Calculated properties

When WSi2 (I4/mmm) is measured, the volume is 13.48 Å³/atom (diffraction). Calculations on hexagonal WSi₂ with PBE yield a volume per atom of 13.6 A^3/atom. Calculations on Zr₂CS MAX phase ((11-20) plane strained biaxially by -1.2%) with LDA yield a density of states within about 0.2 eV of the Fermi energy of 0.200 states/eV per atom. In the lab, Ag (Fm-3m) shows a volume of 17.05 Å³/atom (293 K, diffraction). With PBEsol, we obtain for fcc Ag (remark: doubtful) a volume per atom of 16.6 A^3/atom. With PBEsol, we obtain for Cu₂AsF [P-4m2, no. 115] a crystal density of 6.270 g cm⁻³, an average nearest-neighbor distance ⟨dNN⟩ of 2.191 Å, an a-axis length of 2.942 Å, a unit cell dimension c of 6.764 Å and a mean bond length between the As site and its 4 nearest neighbours of 2.347 Å. With rev-vdW-DF2, we obtain for CsKGe2Br6 [Pm] (-3% uniaxial strain along [100]) (remark: doubtful) a directionally averaged hole effective mass (harmonic mean) of 2.034 m_e. With PBE, we obtain for YAlO3 [R-3c] (+3% biaxial strain in the (0001) plane, other dimensions held) (remark: without LO-TO splitting) a highest Γ-point phonon frequency of 670 cm⁻¹. With PET-MAD-S 1.6+D3(BJ) (machine-learned potential), we obtain for ordered NaCl₀.₈Br₀.₂ [R-3m, no. 166] ((0001) plane strained biaxially by -2.4%) a volume per atom of 21.6 A^3/atom. With PBE+D3(BJ), we obtain for ordered ReS₁.₅Se₀.₅ [P3m1, no. 156] a volume per atom of 17.4 A^3/atom. Calculations on FeLi₃N₂ [Ibam, no. 72] (+3.6% shear, axes [001] and [100]) with MACE-MPA-0 (machine-learned potential) yield an E(ε) − E(0) of 1.708 meV/atom and a shear stress of 1.624 GPa. As measured, TiC (Fm-3m) has a density of 4.95 g/cm³. With PBE, we obtain for TiC [P3m1, no. 156] a crystal density of 4.376 g cm⁻³, an average nearest-neighbor distance ⟨dNN⟩ of 2.050 Å, an a-axis length of 3.186 Å, a unit cell dimension c of 12.92 Å and a mean bond length between the Ti site and its 4 nearest neighbours of 2.103 Å. With EAM (force field), we obtain for Fe6Co6PtNi [P4mm] (-0.5% biaxial strain in the (100) plane) a volume per atom of 11.4 A^3/atom. Calculations on GeBi₃SbTe₇ [P3m1, no. 156] (at a pressure of 2 GPa) with PBE (remark: doubtful: the gap is so narrow that the bands may be inverted) yield an electron effective mass of 0.10 m_e. Calculations on Mn₂ScSb₂ [P-3m1, no. 164] with PBE yield a density of states within about 0.2 eV of the Fermi energy of 0.704 states/eV per atom and a maximum site-projected spin moment of 3.953 Bohr magnetons. Calculations on SnTaBa₂O₆ [P4/mmm, no. 123] with LDA (remark: doubtful) yield a density of states within about 0.2 eV of the Fermi energy of 0.084 states/eV per atom. Calculations on ZrPbO₂Se [P4/mmm, no. 123] (at a pressure of 2.5 GPa) with HSE06@PBE yield a computed band gap Eg of 1.38 eV. Calculations on CaTiSiO5 [C2/c] (+4.5% biaxial strain in the (100) plane) with SevenNet-0 (machine-learned potential) yield an E(ε) − E(0) of 40.79 meV/atom and a mean in-plane stress σ∥ (positive = tensile) of 11.29 GPa.